| formula | symmetry | system | theory | mean atomic volume [Å^3/atom] | measured |
|---|---|---|---|---|---|
| SrPdGa3 | Cmcm | - | PBEsol | 20 | - |
| TiZrO4 | Pmmn | - | PBE | 11 | - |
| orthorhombic NiSi | No. 62 | - | PBE | 12 | volume = 12.09 Å³/atom (diffraction) |
| L21 Co₂FeSi | - | - | MACE-MPA-0 (machine-learned potential) | 11 | - |
| Zn₄SbB₃O₁₀ | No. 8 | +1% strain applied along the [100] axis | PET-MAD-S 1.6 (machine-learned potential) | 11 | - |
| GeSiC2 | Pmm2 | - | PBEsol | 12 | - |
| dhcp Au | - | - | rev-vdW-DF2 | 18 | Au (Fm-3m): volume = 16.88 Å³/atom (293 K, diffraction) |
| ZrTe₂ | No. 164 | -2% (0001) biaxial strain | PBE+D3(BJ) | 27 | - |
| Bi₂Sb₂Se₃Te₃ | No. 8 | - | PBE+D3(BJ) | 29 | - |
| A15 V3Si | Pm-3n | -3% biaxial strain in the (111) plane | AM05 | 12 | unstrained V3Si (Pm-3n): volume = 13.24 Å³/atom (diffraction) |
| PtMoS₄ | No. 10 | - | rev-vdW-DF2 | 19 | - |
| CdZnSSe | No. 25 | -0.8% strain applied along the [001] axis | PET-MAD-S 1.6 (machine-learned potential) | 24 | - |
| EuSrO₂ | No. 10 | - | PET-OMat-S (machine-learned potential) | 17 | - |
| LaLuO3 | P3m1 | -1.6% biaxial strain in the (0001) plane | SCAN | 14 | - |
| SiO₂ | No. 182 | at p = 8 GPa | MACE-MPA-0 (machine-learned potential) | 14 | SiO2 (P3121) at ambient pressure: volume = 12.58 Å³/atom (diffraction) |
| Ga₂Al₃ | No. 12 | -2.4% (001) biaxial strain | PBE | 17 | - |